Simulation summary

With PBE, we obtain for ordered Ga0.5Al0.5N [#156] (ε_biax = -1.5% in the (11-20) plane) an atomic volume of 11 Å3/atom.

With PBE, we obtain for ScIrSi3 [I4mm] an atomic volume of 16 Å3/atom.

Calculations on PbVN2 [R-3m] with PET-OMat-S (machine-learned potential) yield an atomic volume of 13 Å3/atom.

With SevenNet-l3i5 (machine-learned potential), we obtain for ScCu2AlO4 [#12] (ε_biax = +1.5% in the (001) plane) an atomic volume of 12 Å3/atom.

Calculations on VTaNb2N4 [#166] with MACE-MPA-0 (machine-learned potential) yield an atomic volume of 10 Å3/atom.

In the lab, HfRu (Pm-3m) shows a volume of 16.77 Å³/atom (diffraction). Calculations on B2 HfRu with PBE yield an atomic volume of 17 Å3/atom.

With r²SCAN, we obtain for TaNb3V2N6 [#156] (ε_biax = +0.75% in the (0001) plane) an atomic volume of 10 Å3/atom.

With LDA, we obtain for SnS2O6 [Pa-3] an atomic volume of 13 Å3/atom.